[GGA-PBE] Ge2Si [Fm-3m, no. 225], cell parameters taken from Ni2Si: computed band gap Eg = 0.0 eV
[PET-OMAD-S (machine-learned potential)] Sn2GeSi [P3m1, no. 156]: elastic stiffness constant C44 = 23.88 GPa, ν_VRH = 0.284, hardness (Vickers, empirical estimate) = 4.026 GPa, polycrystalline longitudinal elastic wave velocity vl = 4.171 km s⁻¹, vt (polycrystal) = 2.292 km s⁻¹, θD^el = 251.5 K
[GGA-PBEsol] Mg2Cd3Zn3O8 [P3m1, no. 156], (11-20) plane strained biaxially by +2.4%: strain energy = 7.580 meV/atom, ⟨σ∥⟩ (tension positive) = 4.018 GPa
[PW91] CoAuSi2 [Pmn21, no. 31]: near-Fermi-level density of states (DOS, window half-width ≈ 0.2 eV) = 0.374 states/eV per atom
[r2SCAN+D3(BJ)-ATM] Li5NCl2 [R-3m, no. 166], ε_[1-100] = +1.5%, uniaxial: computed lowest direct bandgap = 2.720 eV
[GGA-PBEsol] alpha-Sr2VO4: ρ = 5.394 g/cm3, avg. NN distance rNN = 2.078 Å, lattice constant a = 3.772 Å, lattice parameter c = 12.56 Å, mean bond length between the V site and its 6 nearest neighbours = 1.918 Å; vs observed: a = 3.837, c = 12.543 Å (powder, 280 K, high-resolution synchrotron XRD)
[TPSS] HfTiO4 [R-3m]: hole effective mass mh* harmonically averaged over directions = 0.639 m₀
[MS2] Ru2GeSi [Pmn21, no. 31], cell parameters taken from Ni2GeSi: near-Fermi-level density of states (DOS, window half-width ≈ 0.2 eV) = 0.699 states/eV per atom
[PBE+U] GdFe2BC [Cmcm, no. 63]: V/N = 12 Å^3/atom
[PBE+D3(BJ)] ReSTe [P63mc, no. 186]: bulk elastic modulus = 58 GPa
[GGA-PBEsol] TiTa2Si6 [C222, no. 21], ε_[100] = -0.8%, uniaxial: near-Fermi-level density of states (DOS, window half-width ≈ 0.2 eV) = 0.236 states/eV per atom, strain energy = 1.160 meV/atom, uniaxial normal stress (compression negative) = -3.061 GPa
[GGA-PBEsol] Cd2HgF6 [C2/m]: ρ = 7.387 g/cm3, avg. NN distance rNN = 2.340 Å, lattice constant a = 6.672 Å, b lattice parameter = 11.56 Å, lattice parameter c = 6.672 Å, conventional unit cell angle β = 109.5 °
[GGA-PBEsol] Cd3S2Se [P3m1]: hole effective mass mh* harmonically averaged over directions = 0.255 m₀
[DFT-LDA] Ge8SSe7 [Cm, no. 8], (001) plane strained biaxially by +0.8% (remark: doubtful): hole effective mass mh* harmonically averaged over directions = 0.446 m₀
[GGA-PBEsol] BiSbTe3, 2D form, in-plane εxx = εyy = +2%: ionisation energy = 5.3 eV
[GGA-PBE] hexagonal close-packed Nb: ρ = 8.260 g/cm3, avg. NN distance rNN = 2.867 Å, lattice constant a = 2.867 Å, lattice parameter c = 5.247 Å, minimum distance from Nb to any other atom = 2.867 Å; vs observed: Nb (bc cubic, Im-3m): density 8.57 g/cm³ (293 K)